Computed values

compound & space group & theory & result & lab value \\
\hline
rhombohedral GeTe & - & PBEsol & shear modulus (VRH average) 33.22 GPa; VRH Young's modulus 79.63 GPa; C$_{11}$ 106.0 GPa; C$_{12}$ 19.17 GPa; C$_{13}$ 25.79 GPa & shear modulus = 20 GPa (resonant ultrasound spectroscopy at room temperature), Young's modulus = 50.9 GPa (resonant ultrasound spectroscopy at room temperature) \\
Li2 O1 & Fm-3m, cubic & PBE & shear modulus (VRH average) 68.59 GPa; VRH Young's modulus 160.7 GPa; C$_{11}$ 203.9 GPa; C$_{12}$ 20.18 GPa; C$_{44}$ 56.33 GPa; VRH Poisson's ratio 0.171 & Young's modulus = 140 GPa (ceramic), C11 = 202 GPa (300 K, inelastic neutron scattering), C12 = 21.5 GPa (300 K, inelastic neutron scattering), C44 = 59 GPa (300 K, inelastic neutron scattering) \\
wurtzite HgS & P63mc & PET-OMAD-S (machine-learned potential) & shear modulus (VRH average) 13.30 GPa; VRH Young's modulus 37.07 GPa; C$_{11}$ 76.43 GPa; C$_{12}$ 53.05 GPa; C$_{13}$ 43.33 GPa; C$_{33}$ 92.42 GPa & - \\
NbFeAs & F-43m & PBEsol & shear modulus (VRH average) 103.5 GPa; VRH Young's modulus 266.4 GPa; C$_{11}$ 356.5 GPa; C$_{12}$ 135.2 GPa; C$_{44}$ 98.91 GPa; highest Γ-point phonon frequency of the simulation cell 348.5 cm-1 & - \\